DFT-PBEsol predicts that Bi incorporated on the Si sublattice (Bi_Si) (site 1 of 7) in Sn₃Si₇ (Imm2) (1 in every 21 substituted) (remark: doubtful: it relaxed to a cell whose proportions differ from the given one's by over 8%) has a mean density of states in a window of roughly ±0.4 eV centred on EF of 0.177 states/eV per atom.
DFT (r2SCAN) predicts that La₂AuCu₄Si₃ (C222) has a mean density of states in a window of roughly ±0.4 eV centred on EF of 0.398 states/eV per atom.
DFT-PBEsol gives Sb substituting for Te (site 1 of 2) in BaIn2Te4 (Cccm) (1 in 16) a total spin moment ms of the cell of 1 μ_B and a maximum site-projected spin moment of 0.345 μ_B.
DFT (r2SCAN) gives the (110) facet of Pb₅SnS₆ (P2/m) (7.2 Å slab) an IP of 5.17 eV.
r²SCAN0 predicts that Ba₂In₂O₅ (barium indate) (C2/m) has a theoretical band gap of 4.23 eV. In the lab, Ba2In2O5 (Ima2) shows an optical gap of 2.94 eV (at an unstated temperature, by diffuse reflectance spectroscopy, on a polycrystal).
DFT-PBEsol gives Sb substituting for Si in Y2Cr2CSi2 (C2/m) (1 in 8) a ΔE_sub of 0.77 eV.
HSEsol gives RbCuMnTe₂ (F222) a maximum site-projected spin moment of 4.443 μ_B.
DFT (LDA) gives the (001) facet of Y₄CTe₂ (C2/m) (21.8 Å slab) a mean density of states in a window of roughly ±0.2 eV centred on EF of 0.665 states/eV per atom.